DFT results

With GGA-PBE, we obtain for CoCrSi2 (space group P21) (+4.5% shear strain between [001] and [010]) a magnetization M of 0.15 μB per atom.
With DFT-LDA, we obtain for IrNiSi2 (space group Pmn21) (+2.25% shear strain between [100] and [001]) a N(E) within ~0.2 eV of E_F of 0.180 states/eV per atom, a total energy per atom referenced to zero strain of 2.541 meV per atom and a shearing stress of 2.800 GPa.
Calculations on ZnO (space group F-43m) (+1% biaxial strain in the (111) plane) with PET-MAD-S 1.6 (machine-learned potential) (remark: without LO-TO splitting) yield a highest Γ-point phonon frequency of 382 cm^-1. In the lab, ZnO (P63mc) shows a highest zone-centre phonon of 552 cm⁻¹ (the silent B1 mode, at 10 K, by inelastic neutron scattering, on a single crystal).
Calculations on Ge5Si11 (space group Pm) (+1% biaxial strain in the (001) plane, other dimensions held) with GGA-PBEsol yield an electron effective mass of 0.27 m0.
Calculations on rock-salt PbTe (space group Fm-3m) with HSE yield a calculated band gap E_g of 1.23 eV. When PbTe (Fm-3m) is measured, the band gap is 0.32 eV (rock salt, 300 K).
With GGA-PBEsol, we obtain for rhombohedral BaTiO3 (+1.5% biaxial strain in the (0001) plane) a total energy per atom referenced to zero strain of 5.203 meV per atom and an average in-plane stress (σ_xx + σ_yy)/2 (tensile > 0) of 4.508 GPa.
With GGA-PBE, we obtain for Sb3O7F (space group Cmmm) (+2% biaxial strain in the (010) plane) (remark: doubtful) a total energy per atom referenced to zero strain of 12.28 meV per atom.
With DFT-LDA, we obtain for GaAlAs2 (space group P3m1) a G_Hill of 41.45 GPa, a Young's modulus (Voigt–Reuss–Hill average) of 105.2 GPa, an elastic modulus C11 of 137.4 GPa, an elastic modulus C12 of 51.98 GPa and an elastic modulus C13 of 36.59 GPa.
Calculations on Sn2Pt2S7Se (space group P3m1) with HSE06@PBE yield a calculated band gap E_g of 1.08 eV.
With r2SCAN+rVV10, we obtain for RuIr (space group P-6m2) (-1% biaxial strain in the (0001) plane) a volume per atom of 13.6 A^3/atom.
Calculations on VSSe (space group P-6m2) (spins alternating (0001) planes) with PBE+D3(BJ) yield a magnetization M of 0.02 μB per atom.
With r2SCAN+D3(BJ), we obtain for Zn2Sn2Se3Te3 (space group Cm) (remark: doubtful: it includes the strain energy of another functional's geometry) an enthalpy of formation of -0.26 eV atom⁻¹.